Simulation summary

When unstrained NiBr2 (R-3m) is measured, the ordered moment is 2 μB (for Ni).
Task: estimate the PBE+D3(BJ) result for rhombohedral NiBr2 (No. 166) ((0001) in-plane biaxial strain of +0.8%).
Answer: largest spin moment on one atom 1.370 μB, energy relative to the unstrained cell 0.859 meV/atom and mean in-plane stress, positive in tension 0.809 GPa

Task: estimate the GGA-PBE result for hexagonal ZrMn6Sn4Ge2 (No. 191).
Answer: largest spin moment on one atom 2.310 μB